Simulation summary

PtPd2Cu9 (space group I4/mmm), ordered, space group I4/mmm, 56% unlike pairs by N12 (remark: doubtful: it includes the strain energy of another functional's geometry) → ΔEf -0.13 eV atom⁻¹
Pb5Hg2Se2Te5 (space group R3m) by r2SCAN → ΔEf -0.39 eV atom⁻¹
ZnGa2SeTe3 (space group C2) by r2SCAN → ΔEf -0.53 eV atom⁻¹
RuNiAl2 (space group P4/mmm) by LAK (remark: doubtful: it includes the strain energy of another functional's geometry) → ΔEf -0.77 eV atom⁻¹
Hf5Al2N3 (space group R-3m) by WC (remark: doubtful: it includes the strain energy of another functional's geometry) → ΔEf -1.48 eV atom⁻¹
GeHfO3 (space group R3m) by PBEsol → ΔEf -2.59 eV atom⁻¹
PbHg2ZnTe4 (space group R3m) by HSE06 (remark: doubtful: it includes the strain energy of another functional's geometry) → ΔEf -0.20 eV atom⁻¹
CsCl-type TiRu by AM05 → ΔEf -0.72 eV atom⁻¹; vs expt.: formation enthalpy = -154 kJ/mol, or -0.798 eV per atom (by calorimetry)
ordered NiBr0.5Cl1.5 (space group P1), ordered, space group P1, 36% unlike pairs by r2SCAN (remark: doubtful: it includes the strain energy of another functional's geometry) → ΔEf -0.64 eV atom⁻¹
Li4LuSc3Te8 (space group C2/m) by SCAN (remark: doubtful: it includes the strain energy of another functional's geometry) → ΔEf -1.32 eV atom⁻¹
HfSnS2Te2 (space group Imma) by SCAN (remark: doubtful: it includes the strain energy of another functional's geometry) → ΔEf -0.67 eV atom⁻¹
ordered In0.5Ga0.5As (space group P3m1) by r2SCAN → ΔEf -0.38 eV atom⁻¹
TiBi2Sb (space group Cmc21) by MACE-MPA-0 (machine-learned potential) → ΔEf -0.11 eV atom⁻¹
Ag2CdSiSe4 (space group Pmn21) by MACE-MPA-0+D3(BJ) (machine-learned potential) → ΔEf -0.34 eV atom⁻¹
SrScSb (space group I4/mmm) by LAK (remark: doubtful: it includes the strain energy of another functional's geometry) → ΔEf -0.82 eV atom⁻¹
Be6CdHgS8 (space group F-43m) by MACE-MPA-0 (machine-learned potential) → ΔEf -0.78 eV atom⁻¹